Simulation summary

In the lab, Ag (Fm-3m) shows a volume of 17.05 Å³/atom (293 K, diffraction). When Ag (space group R-3m) is calculated with GFN1-xTB (tight binding), the average volume per atom is 18.9 Å3/atom.
We ran PBE on NiCoFe (space group Imm2, #44) (under uniaxial strain of +3% in the [010] direction) and found that its D(E) averaged from about 0.2 eV below to about 0.2 eV above EF is 1.005 states/eV per atom, its ⟨vF⟩ is 2.702 10⁵ m/s, its near-EF spin polarization is -64.59 % and its maximum local spin moment is 2.311 Bohr magnetons.
We ran PBEsol on Zr2Rh (space group I4/mcm) (-2.25% biaxial strain in the (001) plane, other dimensions held) and found that its min. optical phonon freq. at Γ (imag. as negative) is 99.81 1/cm.
We ran PBE on Li2TaNbO6 (space group R3) (+1% biaxial strain in the (0001) plane) and found that its strain perpendicular to the (0001) plane is -0.554 %.
We ran optB88-vdW on PbGe4 (space group I-4m2, #119) and found that its theoretical band-gap energy is 0.00 eV.
We ran PBE+D3(BJ) on W3NbS8 (space group Pmm2, #25) (+2.4% isotropic strain within the (010) plane) and found that its D(E) averaged from about 0.4 eV below to about 0.4 eV above EF is 0.222 states/eV per atom, its strain energy is 17.30 meV/atom and its average in-plane stress (σxx + σyy)/2 (tensile > 0) is 6.234 GPa.
Experiment gives unstrained InAgO2 (R-3m) a volume of 14.63 Å³/atom (diffraction). We ran PBE+D3(BJ) on delafossite InAgO2 (space group R-3m, #166) (+1% isotropic strain within the (0001) plane) and found that its average volume per atom is 15.2 Å3/atom.
We ran r²SCAN+D3(BJ) on Ga5In3Se6S2 (space group P3m1, #156) (-1% isotropic strain within the (0001) plane) and found that its cell length a is 3.770 Å, its lattice constant c is 32.77 Å, its volumetric mass density is 5.069 g/cm3, its mean nearest-neighbour distance is 2.483 Å, its distance from indium to the closest atom in its first coordination shell is 2.497 Å and its longest In–neighbour distance in the first coordination sphere is 2.779 Å.
When a sheet of WMo2S6 is calculated with revPBE, the theoretical band-gap energy is 1.62 eV.
We ran LDA on NiAs-type MnSe (under uniaxial strain of +1% in the [1-100] direction) (remark: without LO-TO splitting) and found that its highest-frequency Γ mode without LO–TO splitting is 198 1/cm.
When Mn2ScLaO6 (space group P-3m1, #164) is calculated with PW91, the maximum local spin moment is 3.333 Bohr magnetons.
We ran PBE+D3(BJ) on PtTaS4 (space group P2/m, #10) and found that its cell length a is 5.489 Å, its unit cell dimension b is 3.495 Å, its lattice constant c is 5.971 Å, its volumetric mass density is 7.310 g/cm3, its mean nearest-neighbour distance is 2.425 Å and its conventional unit-cell parameter β is 90.49 °.
We ran PBEsol on In2Ga2PAs3 (space group Pm) and found that its formation energy from the elements is -0.25 eV per atom.
When Hf2LaKO6 (space group P4/mmm, #123) is calculated with SevenNet-0 (machine-learned potential), the formation energy from the elements is -3.33 eV per atom.
We ran PET-OMAD-S (machine-learned potential) on AlGa2Sc2N5 (space group I-4m2, #119) and found that its average volume per atom is 12.3 Å3/atom.
When Ga4CdMgO8 (space group F-43m, #216) (-2% isotropic strain within the (001) plane) is calculated with LDA, the average volume per atom is 10.7 Å3/atom.
When SnCr3O8 (space group C2/m, #12) (+1.5% isotropic strain within the (001) plane) is calculated with LDA, the net magnetic moment μ is 0.50 Bohr magnetons per atom.
When Si2P2O (space group Cmc21, #36) ((001) biaxial strain, ε∥ = +2%, ε⊥ = 0) is calculated with TPSS, the hole conductivity effective mass (directional harmonic mean) is 1.016 mₑ.
We ran AM05 on Be4ReGa (space group F-43m) and found that its average volume per atom is 9.8 Å3/atom.
When NiCaF5 (space group C2/c, #15) is calculated with PBE+U, the net magnetic moment μ is 0.00 Bohr magnetons per atom.
When Re2Se3Te (space group P-3m1, #164) is calculated with rSCAN, the D(E) averaged from about 0.4 eV below to about 0.4 eV above EF is 0.722 states/eV per atom.
When NbTaZrN3 (space group C2, #5) is calculated with LDA, the D(E) averaged from about 0.4 eV below to about 0.4 eV above EF is 0.386 states/eV per atom.
We ran r²SCAN+rVV10 on AlNi6Fe (space group P4/mmm, #123) and found that its D(E) averaged from about 0.2 eV below to about 0.2 eV above EF is 0.532 states/eV per atom, its near-EF spin polarization is -52.77 % and its maximum local spin moment is 3.216 Bohr magnetons.
We ran r2SCAN on PdFe2Cr3O8 (space group C2/m, #12) and found that its maximum local spin moment is 3.720 Bohr magnetons.
When CrW2CsO7 (space group P21, #4) is calculated with PBE+U, the maximum local spin moment is 3.770 Bohr magnetons.
We ran SevenNet-l3i5 (machine-learned potential) on VSiC2 (space group P63mc, #186) and found that its formation energy from the elements is 0.02 eV per atom.
We ran PBEsol on MoWO6 (space group P4mm, #99) (-0.8% isotropic strain within the (001) plane) (remark: doubtful) and found that its min. optical phonon freq. at Γ (imag. as negative) is -404.8 1/cm.
We ran LAK on In8P3As5 (space group Amm2, #38) (ordering with Amm2 symmetry, 54% of pairs unlike) (remark: doubtful: it includes the strain energy of another functional's geometry) and found that its formation energy from the elements is -0.44 eV per atom.
When Si5GeP8 (space group Pm, #6) is calculated with PBEsol, the D(E) averaged from about 0.4 eV below to about 0.4 eV above EF is 0.141 states/eV per atom.
We ran r²SCAN+D3(BJ) on GaInSe2 (space group P3m1, #156) (+1.5% isotropic strain within the (0001) plane) and found that its hole conductivity effective mass (directional harmonic mean) is 0.243 mₑ, its strain energy is 3.494 meV/atom and its average in-plane stress (σxx + σyy)/2 (tensile > 0) is 1.447 GPa.
We ran MS2 on WC-type NbN (remark: doubtful: it includes the strain energy of another functional's geometry) and found that its E − E(P63/mmc, form 1) is -229.8 meV/atom.
We ran PBEsol on Ru2BiKO6 (space group P4/mmm, #123) and found that its volumetric mass density is 7.636 g/cm3, its mean nearest-neighbour distance is 2.087 Å, its cell length a is 3.970 Å, its lattice constant c is 7.536 Å and its average distance from the Bi site to its 12 nearest neighbors is 2.646 Å.